Simulation summary

P_O in rutile stannic oxide (P4_2/mnm, no. 136) (3.12% P doping) was studied in DD-r2SCANH, where its theoretical largest Eg near the Fermi energy equals 2.745 eV, its theoretical occupied-unoccupied gap equals 2.745 eV, its total magnetization of the cell equals 1 Bohr magnetons and its largest local spin magnetic moment μ_spin equals 0.552 Bohr magnetons. As measured, undoped SnO2 (P42/mnm) has a band gap of 3.6 eV (bulk).

WMo3Se7Te (Pm, no. 6) was studied in r²SCAN, where its theoretical largest Eg near the Fermi energy equals 0.925 eV and its theoretical occupied-unoccupied gap equals 0.925 eV.

Within M11, Te substituting for Br (4-fold site) in Na2FeBr4 (Cmmm) (1 in 16) (remark: doubtful) is found to have a theoretical largest Eg near the Fermi energy of 5.922 eV.

Within HSE12, Fe_Si in cadmium silicon phosphide chalcopyrite (sublattice concentration 1/8) is found to have a theoretical largest Eg near the Fermi energy of 1.563 eV and a theoretical occupied-unoccupied gap of 1.563 eV. Experiment gives undoped CdSiP2 (I-42d) a band gap of 2.2 eV.

Within r2SCAN+D3(BJ), Sc4InGa3N8 (P3m1, no. 156) is found to have a theoretical largest Eg near the Fermi energy of 1.771 eV and a theoretical occupied-unoccupied gap of 1.771 eV.

In2Ga2P3As (Amm2, no. 38) was studied in r2SCAN+D3(BJ)-ATM, where its theoretical largest Eg near the Fermi energy equals 1.075 eV and its theoretical occupied-unoccupied gap equals 1.075 eV.

Within optB88-vdW, Pb7S4Se3 (P1, no. 1) is found to have a theoretical largest Eg near the Fermi energy of 0.370 eV and a theoretical occupied-unoccupied gap of 0.370 eV.

Li_i[0] in Ag3PtF7 (Cm, no. 8) (33-atom supercell) was studied in GGA-PBEsol, where its theoretical largest Eg near the Fermi energy equals 0.675 eV and its theoretical occupied-unoccupied gap equals 0.000 eV.

Within GW (G0W0@r2SCAN), Tl_Ga in In2GaAl3As6 (P1, no. 1) (sublattice concentration 1/4) is found to have a theoretical largest Eg near the Fermi energy of 1.403 eV and a theoretical occupied-unoccupied gap of 1.403 eV.

Within B1WC, LN-type zinc metatitanate is found to have a theoretical largest Eg near the Fermi energy of 4.384 eV and a theoretical occupied-unoccupied gap of 4.384 eV. In experiments on ZnTiO3 (R-3), the band gap is 3.1 eV.

Within N12-SX, V_O[0] (site 1 of 6) in TaNbO5 (C2, no. 5) (28-atom supercell) is found to have a theoretical largest Eg near the Fermi energy of 3.196 eV and a theoretical occupied-unoccupied gap of 1.124 eV.

Within HSE06+D3(BJ), CaSb2F12 (C2, no. 5) is found to have a theoretical largest Eg near the Fermi energy of 6.615 eV and a theoretical occupied-unoccupied gap of 6.615 eV.

Within HSE, titanium incorporated on the iodine sublattice (site 2 of 4) in triclinic NaAuI4O12 (P1) (1-in-8 replacement) is found to have a theoretical largest Eg near the Fermi energy of 1.722 eV, a theoretical occupied-unoccupied gap of 1.722 eV, a total magnetization of the cell of 1 Bohr magnetons and a largest local spin magnetic moment μ_spin of 0.278 Bohr magnetons. In the lab, undoped NaAuI4O12 (P1) shows a band gap of 2.6 eV.

Si_B (site 3 of 5) in AlB5N6 (P3m1, no. 156) (5% Si doping) was studied in GW (G0W0@HSE06) (remark: doubtful), where its theoretical largest Eg near the Fermi energy equals 1.542 eV.

Within DD-r2SCANH, Cs2OsO2Cl4 (I4/mmm, no. 139) is found to have a theoretical largest Eg near the Fermi energy of 5.656 eV and a theoretical occupied-unoccupied gap of 5.656 eV.

S_Se[0] (site 1 of 7) in ZrSn3SSe7 (P1, no. 1) (24-atom supercell) was studied in HSE06+D3(BJ), where its theoretical largest Eg near the Fermi energy equals 0.511 eV and its theoretical occupied-unoccupied gap equals 0.511 eV.

Within HSE06+D3(BJ), Si_Sn in SnSe5 (C2/m, no. 12) (sublattice concentration 1/6) is found to have a theoretical largest Eg near the Fermi energy of 0.799 eV and a theoretical occupied-unoccupied gap of 0.799 eV.

Within HSE, V_Cs[0] in Cs2NbSBr5 (I4mm, no. 107) (36-atom supercell) is found to have a theoretical largest Eg near the Fermi energy of 2.421 eV and a theoretical occupied-unoccupied gap of 0.000 eV.

Within HSE, K9Ba9Sb8Te (P1) (middle pair) (remark: doubtful: the k-mesh, or the interpolation on it, may be too coarse) is found to have a theoretical largest Eg near the Fermi energy of 1.115 eV.

Within HSE, V_In[0] (site 1 of 2) in In2S3 (indium(III) sulfide) (Fddd, no. 70) (40-atom supercell) (remark: doubtful) is found to have a theoretical largest Eg near the Fermi energy of 0.716 eV. In the lab, undoped In2S3 (beta, tetragonal, I41/amd) shows a band gap of 2.0 eV (single crystal, optical absorption).

Within HSE, Zn_Be[0] in BeCdZn2S4 (R3m, no. 160) (32-atom supercell) is found to have a theoretical largest Eg near the Fermi energy of 2.865 eV and a theoretical occupied-unoccupied gap of 2.865 eV.

Within HSEsol, W_Cu (site 1 of 2) in BaCu3O4 (Cmmm, no. 65) (sublattice concentration 1/12) (remark: doubtful) is found to have a theoretical largest Eg near the Fermi energy of 0.618 eV, a total magnetization of the cell of 3 Bohr magnetons and a largest local spin magnetic moment μ_spin of 0.638 Bohr magnetons.

Within HSE, Pb_Bi in changchengite (IrBiS) (sublattice concentration 1/16) is found to have a theoretical largest Eg near the Fermi energy of 1.292 eV and a theoretical occupied-unoccupied gap of 0.000 eV.

Within HSEsol, a 2D sheet of Mo4S5Se2Te (remark: doubtful: the step to a band edge, which was taken from another method's bands, may not hold here) is found to have a theoretical largest Eg near the Fermi energy of 2.182 eV and a theoretical occupied-unoccupied gap of 2.182 eV.